Computed values

## Ga2TeSe in P-6m2, no. 187
optPBE-vdW results
cell volume per atom: 29.1 Å^3/atom

## GaBPSb in I212121, no. 24
MS-PBEl results
cell volume per atom: 19.1 Å^3/atom

## InGa5BAs7 in R3m, no. 160, +3% [0001] uniaxial strain
PET-OMAD-S+D3(BJ) (machine-learned potential) results
cell volume per atom: 21.8 Å^3/atom

## HgZn4S4Se in R3m, no. 160
r2SCAN meta-GGA results
cell volume per atom: 21.3 Å^3/atom

## Ga4NP2As in Pmm2, no. 25
PET-OMAD-S (machine-learned potential) results
cell volume per atom: 18.1 Å^3/atom

## Pd2Ni in I4/mmm, no. 139, +3% [001] uniaxial strain
EAM (force field) results
cell volume per atom: 13.8 Å^3/atom

## Ni6Au3ZnCu2 in C2/m, no. 12
r2SCAN meta-GGA results
remark: doubtful
cell volume per atom: 12.6 Å^3/atom

## PbP in C2/m
rVV10 results
cell volume per atom: 27.3 Å^3/atom

## BaCa2Bi2 in P-3m1, no. 164
DFT-LDA results
cell volume per atom: 37.9 Å^3/atom

## Ta2WMo in P4/mmm, no. 123
r2SCAN meta-GGA results
cell volume per atom: 16.7 Å^3/atom

## Ca4Au2AsP in P2/m, no. 10
HISS results
cell volume per atom: 28.0 Å^3/atom

## AlGaN2 in R3m, +1.6% biaxial strain in the (0001) plane
vdW-DF-C09 results
cell volume per atom: 11.4 Å^3/atom

## Ba2PdO4 in Cmmm, no. 65
SCAN+rVV10 results
cell volume per atom: 19.2 Å^3/atom

## Mg4Pt3AuSb4 in P-43m, no. 215
PET-OMAD-S (machine-learned potential) results
cell volume per atom: 21.0 Å^3/atom

## In5AlP3As3 in P3m1, no. 156
HSE06 hybrid DFT results
cell volume per atom: 26.1 Å^3/atom

## D03 triiron silicide
r2SCAN meta-GGA results
cell volume per atom: 11.1 Å^3/atom
experimental value: volume = 11.24 Å³/atom (diffraction)